DFT results

crystal; symmetry; case; method; remark; magnetic moment per atom [μ_B/atom]; measured
Nd₂NiO₄; I4/mmm; at 9 GPa; r2SCAN+rVV10; not the ground state; 1.14; -
Co₃Fe; Cmmm; +0.75% uniaxial strain along [001]; PBEsol; -; 1.82; -
FeGeMg; P6̄2m; -; PBE; -; 0.66; -
VMnAg5; Cm; +1.12% shear strain between [010] and [001]; PBEsol; not the ground state; 0.94; -
Li₂NbO₈V₃; R3̄m; -; revPBE; -; 0.41; -
CoO₆Sr₂Te; I4/m; -; WC; -; 0.30; -
α-CoI₂; -; -; rVV10; not the ground state; 0.95; -
bcc Fe; Im3̄m; +2.25% uniaxial strain along [110], other dimensions held; LDA; -; 1.99; unstrained Fe (Im-3m): saturation moment per atom = 2.22 μB (bulk)
Fe₄NbTi; F4̄3m; -; PBE; -; 0.87; -
LaVZn₂; P4/mmm; -; PBEsol; not the ground state; 0.44; -
Al₂CoPt; P4/mmm; -; optB86b-vdW; -; 0.19; -
CrCsO₃Rb₂; P2₁3; -; PBE+U; -; 0.43; -
BrFe₂Sb; R3̄m; -; r2SCAN; -; 1.47; -
Mn₂SeTe; C222; -1% uniaxial strain along [001]; PBEsol; -; 0.00; -
Sr2RuTaO6; P4/mmm; +1.6% biaxial strain in the (001) plane; WC; -; 0.10; -
PtSiV; F4̄3m; -; PBE; -; 0.33; -
CrO₇SbY₂; Imma; -; r2SCAN; -; 0.27; CrO7SbY2 (pyrochlore, Cr/Sb disordered, Fd-3m): saturation moment per atom = 0.2355 μB (powder, in a saturating field, SQUID magnetometry)
As₂CuMnO₇; C2; -; PBE+U; -; 0.00; -
NiO₄W; P2/c; +1.5% uniaxial strain along [001]; HSEsol; -; 0.33; -
CoCuNi; I4mm; -; PBEsol; -; 0.72; -
FeNi₇; C2/m; -; PBEsol; -; 0.87; -
FeNaSe₂; C222₁; -; HSEsol; -; 0.00; -
FeGeSn; Ima2; spins ferromagnetic; r2SCAN; -; 0.64; -
BFe₃Ga; Pm3̄m; spins alternating (111) planes; PBE; -; 0.00; -
Fe₃MnNi₄; I4/mmm; -; PBEsol; -; 1.70; -
CrCs₂F₁₀Mn; Pmc2₁; -; PBE+U; -; 0.00; -
FePt; Pm3̄m; -; PBE; not the ground state; 1.73; FePt (L1_0, P4/mmm): saturation moment per atom = 1.7 μB (approximate value, magnetometry)
tetragonal MoO₂; -; -; PBEsol; -; 0.62; -
MnV2O4; Fd-3m; -; PBEsol; -; 0.15; saturation moment per atom = 0.3 μB (spinel, 4.2 K)
α-Mn₃O₄; -; +2% biaxial strain in the (100) plane, other dimensions held; PBEsol; not the ground state; 1.85; Mn3O4 (I41/amd): net moment = 0.264 μB/atom (the net moment of a spiral magnetic structure, on a single crystal)
MgMn3Te4; P-4m2; -; PBE; -; 0.00; -
F₇HfV; P2₁; -; PBE+U; -; 0.22; -